Calculated properties

hexagonal AuCoIn (P6₃/mmc) by SevenNet-l3i5 (machine-learned potential) → elastic tensor component C44 1.78 GPa
titanium nitride (TiN) by PET-MAD-S 1.6 (machine-learned potential) → mean atomic volume 9.5 Å^3/atom; vs measured: volume = 9.49 Å³/atom (diffraction)
monoclinic Li₅O₅Ta (C2/m), +0.8% uniaxial strain along [100] by PBE → lattice parameter a 9.898 Å, b-axis length 4.016 Å, lattice constant c 5.848 Å, volumetric mass density 4.462 g/cm³, nearest-neighbor distance averaged over all atoms 1.977 Å, shortest Ta nearest-neighbour distance 1.997 Å
nitratine (sodium nitrate) (R3̄c), at 8 GPa by r2SCAN (remark: doubtful) → average electron effective mass 2.91 m₀
rhombohedral BiHf₂LiO₆ (R3) by PBEsol → average electron effective mass 0.62 m₀
orthorhombic Bi₂Ca (Cmcm) by BLYP → mean atomic volume 34.2 Å^3/atom; vs measured: volume = 30.82 Å³/atom (diffraction)
orthorhombic NbO₅Ta (Pmn2₁) by SevenNet-l3i5 (machine-learned potential) → mean atomic volume 14.4 Å^3/atom
monoclinic CdPbS₂ (Cm) by r2SCAN+rVV10 → lattice parameter a 11.81 Å, b-axis length 3.927 Å, lattice constant c 4.087 Å, volumetric mass density 6.724 g/cm³, nearest-neighbor distance averaged over all atoms 2.680 Å, lattice parameter β (conventional cell) 90.03 °
tetragonal chromium nitride (CrN) (I4/mmm), +2.4% biaxial strain in the (001) plane by PBE → theoretical band-gap energy 0.00 eV
monoclinic C₅Hf₆ (C2/m) by SevenNet-0 (machine-learned potential) → frequency of the lowest Γ-point optical mode (negative values denote imaginary frequencies) 119.7 cm⁻¹
monoclinic AuCu₂Sn₃ (Cm), +0.75% biaxial strain in the (001) plane by r2SCAN → density of electronic states g(E) within roughly 0.4 eV on either side of the Fermi level 0.347 states/eV per atom, E_strain 0.848 meV/atom, half-trace of the in-plane stress tensor (compression negative) 0.949 GPa
indium nitride (InN), +0.75% uniaxial strain along [1-100] by PBEsol → frequency of the lowest Γ-point optical mode (negative values denote imaginary frequencies) 83.87 cm⁻¹
trigonal AsGaInSb (P3m1) by PBE → elastic tensor component C44 20.60 GPa, Poisson's ratio (Voigt–Reuss–Hill average) 0.272, empirical Vickers hardness estimate 3.653 GPa, longitudinal wave speed c_L in a polycrystal 3.822 km/s, S-wave velocity of the polycrystalline material 2.139 km/s, Debye temperature Θ_D from the average sound velocity 228.3 K
orthorhombic FeMnNiPt (Pmmm), +2% biaxial strain in the (100) plane by r2SCAN (remark: not the ground state) → magnetization M 1.88 μ_B/atom
B20 MnSi (P213), +1.6% uniaxial strain along [111] by MACE-MPA-0 (machine-learned potential) → E_strain 2.632 meV/atom, uniaxial stress (tension positive) 4.475 GPa
hexagonal IrNiRu₂ (P6̄m2) by PET-OMat-S (machine-learned potential) → frequency of the lowest Γ-point optical mode (negative values denote imaginary frequencies) 122.5 cm⁻¹